First-principles data

At the r2SCAN+rVV10 level, cubic LiScIn2Cl6 (No. 225) shows a computed minimum direct band gap of 3.52 eV.
According to DFT-HSE06, Li3MnV(PO4)2F2 (P-1) has a computed minimum direct band gap of 2.75 eV.
When AgBiO3 (R-3) is measured, the optical gap is 0.87 eV (diffuse reflectance). At the DFT-HSE06 level, AgBiO3 (C2/m) shows a computed minimum direct band gap of 0.18 eV, a computed energy gap including spin-orbit interaction of 0.17 eV and a computed min. direct gap (incl. SOC) of 0.18 eV.
According to DFT-HSE06, monoclinic LaSnF7 (No. 14) has a computed minimum direct band gap of 7.83 eV, a computed energy gap including spin-orbit interaction of 7.83 eV and a computed min. direct gap (incl. SOC) of 7.83 eV.
According to DFT-HSE06, orthorhombic Ba2FeSbSe5 (No. 62) has a computed minimum direct band gap of 1.94 eV and a computed energy gap including spin-orbit interaction of 1.75 eV.
At the DFT-HSE06 level, tetragonal LiHgVO4 (No. 113) shows a computed minimum direct band gap of 4.02 eV, a computed energy gap including spin-orbit interaction of 3.86 eV and a computed min. direct gap (incl. SOC) of 3.96 eV.
At the DFT-HSE06 level, orthorhombic HfNAt (No. 59) shows a computed minimum direct band gap of 1.94 eV, a computed energy gap including spin-orbit interaction of 1.43 eV and a computed min. direct gap (incl. SOC) of 1.43 eV.
At the DFT-HSE06 level, CCl3F (Pbca) shows a computed minimum direct band gap of 6.33 eV and a computed energy gap including spin-orbit interaction of 6.33 eV.
At the DFT-HSE06 level, monoclinic Ba2LaCrO6 (No. 12) shows a computed minimum direct band gap of 1.82 eV.
At the GW (G₀W₀@r2SCAN) level, CNGS (CNGS) shows a computed minimum direct band gap of 6.27 eV, a quasiparticle weight at the valence band maximum of 0.77, a QP weight at the CBM of 0.81, a computed energy gap including spin-orbit interaction of 6.21 eV and a computed min. direct gap (incl. SOC) of 6.27 eV.
According to DFT-HSE06, orthorhombic La2CuScTe5 (No. 36) has a computed minimum direct band gap of 0.67 eV, a computed energy gap including spin-orbit interaction of 0.51 eV and a computed min. direct gap (incl. SOC) of 0.51 eV.
According to DFT-HSE06, triclinic RbCoSeCl6 (No. 1) has a computed minimum direct band gap of 1.73 eV.
At the DFT-HSE06 level, monoclinic LiZn2V3O8 (No. 15) shows a computed minimum direct band gap of 2.15 eV.
According to DFT-HSE06, orthorhombic Ti2IBr2Cl (No. 31) has a computed minimum direct band gap of 2.74 eV and a computed energy gap including spin-orbit interaction of 2.54 eV.
At the DFT-r2SCAN level, rhombohedral K7BaY2B15O30 (No. 155) shows a computed minimum direct band gap of 5.04 eV.
According to DFT-HSE06, triclinic AgTiPS5 (No. 2) has a computed minimum direct band gap of 1.76 eV and a computed energy gap including spin-orbit interaction of 1.64 eV.
At the DFT-HSE06 level, Nd3VO4Se3 (Pm) (remark: 4f levels left out) shows a computed minimum direct band gap of 2.25 eV.
According to DFT-r2SCAN, KOsF8 (P4/nmm) has a computed minimum direct band gap of 1.41 eV and a computed energy gap including spin-orbit interaction of 1.35 eV.
At the DFT-HSE06 level, orthorhombic Pb2PtO6 (No. 58) shows a computed minimum direct band gap of 1.17 eV, a computed energy gap including spin-orbit interaction of 0.92 eV and a computed min. direct gap (incl. SOC) of 1.15 eV.
According to DFT-HSE06, orthorhombic BaNd2CoO5 (No. 71) (remark: 4f levels left out) has a computed minimum direct band gap of 3.03 eV.
At the DFT-HSE06 level, triclinic MnCr(PO4)2 (No. 1) shows a computed minimum direct band gap of 2.77 eV.
As measured, Si3N4 (Fd-3m) has a band gap of 5.05 eV (γ, spinel, direct). At the GW (G₀W₀@r2SCAN) level, gamma-silicon nitride (No. 227) shows a computed minimum direct band gap of 5.51 eV, a quasiparticle weight at the valence band maximum of 0.82 and a QP weight at the CBM of 0.85.
At the r2SCAN+rVV10 level, tetragonal C6H4MoN6O8Zn2 (No. 121) shows a computed minimum direct band gap of 2.76 eV.
At the DFT-HSE06 level, triclinic C22H24N2NiO8 (No. 2) shows a computed minimum direct band gap of 3.08 eV.
At the DFT-HSE06 level, tetragonal Pb5SeS4 (No. 139) shows a computed minimum direct band gap of 0.73 eV, a computed energy gap including spin-orbit interaction of 0.23 eV and a computed min. direct gap (incl. SOC) of 0.23 eV.
In the lab, BaMgF4 (Cmc21) shows an optical gap of 9.5 eV (absorption onset from transmission and excitation spectra). At the DFT-HSE06 level, orthorhombic BaMgF4 (barium magnesium fluoride) (No. 36) shows a computed minimum direct band gap of 9.33 eV and a computed energy gap including spin-orbit interaction of 9.31 eV.
According to DFT-HSE06, rhombohedral NaAgSr2Cl6 (No. 146) has a computed minimum direct band gap of 5.08 eV and a computed energy gap including spin-orbit interaction of 5.03 eV.
According to DFT-HSE06, trigonal Li2SrGeO4 (lithium strontium germanate) (No. 152) has a computed minimum direct band gap of 5.79 eV and a computed energy gap including spin-orbit interaction of 5.79 eV.
According to r2SCAN+rVV10, tetragonal Rb4Ca3Cl10 (No. 139) has a computed minimum direct band gap of 5.81 eV.
According to DFT-HSE06, monoclinic Na2AcNpCl8 (No. 10) has a computed minimum direct band gap of 3.79 eV.
According to DFT-r2SCAN, Ca3PbS4 (Pmmm) has a computed minimum direct band gap of 2.57 eV and a computed energy gap including spin-orbit interaction of 1.80 eV.
According to DFT-r2SCAN, Li3ReO4 (P2/c) has a computed minimum direct band gap of 0.49 eV and a computed energy gap including spin-orbit interaction of 0.25 eV.